Calculated properties

PBEsol gives Li$_5$Mg (space group P$\bar{6}$m2) an average DOS within approximately ±0.2 eV of the Fermi level of 0.476 states/eV per atom.
PBEsol predicts that the (11$\bar{2}$0) surface of Pb$_2$SSe (space group R$\bar{3}$m) (film thickness 8.5 Å) has an ionization potential of 4.66 eV.
r2SCAN gives a neutral Al vacancy (site 3 of 4) in Ag2CuAl9 (space group P4/mmm) (24-atom cell) a mean outward displacement of first-shell atoms from the defect site of -0.058 Å and a maximum atomic displacement in the host lattice of 0.227 Å.
PBE predicts that Mg$_2$SnSiN$_4$ (space group Pc) (remark: doubtful: it includes the strain energy of another functional's geometry) has a formation energy per atom of -0.80 eV/atom.
Experimentally, SnO (P4/nmm) has an electron affinity of 3.8 eV (printed film about 4 nm thick, UPS). PBE+D3(BJ) predicts that a sheet of α-SnO (space group P4/nmm) (2 layers) has an electron affinity (EA) of 3.49 eV.
Experiment gives the (111) surface of Ag (Fm-3m) a work function of 4.6 eV (fcc, (111) face, 300 K, UPS secondary electron cutoff). PBE predicts that the (111) surface of Ag (film thickness 21.5 Å) has a work function φ of 4.42 eV.
r2SCAN+D3(BJ) gives substitutional antimony ($\mathrm{Sb_{Te}}$) in t-Te (Sb doping level: 11.1%) a cell length a of 4.478 Å, a cell parameter along the c axis of 5.747 Å, a mean distance between the dopant and its 2 nearest neighbours of 2.874 Å and a per-atom volume change ΔV/V$_0$ of -3.323 %.
PBE gives BiSbO$_4$ (space group Cmmm) a formation energy per atom of -1.27 eV/atom.
PBE predicts that the (110) surface of zinc blende SiGe (H-passivated thin film, t = 4.0 Å) has an electron affinity (EA) of 2.89 eV.
PBEsol gives a sheet of HfPt3S3Se5 a calculated energy gap of 0.45 eV.
As measured, NaNbO3 (Pbcm) has a band gap of 3.48 eV. HSE06@PBE gives ilmenite-type NaNbO$_3$ (space group R$\bar{3}$) a calculated energy gap of 6.05 eV.
MACE-MPA-0 (machine-learned potential) predicts that a neutral titanium vacancy defect ($\mathrm{Vac_{Ti}}$) in TiSiO$_4$ (space group Pnc2) (24-site supercell, all Δμ = 0 relative to the elemental phases) has an E$_f$ of 13.52 eV.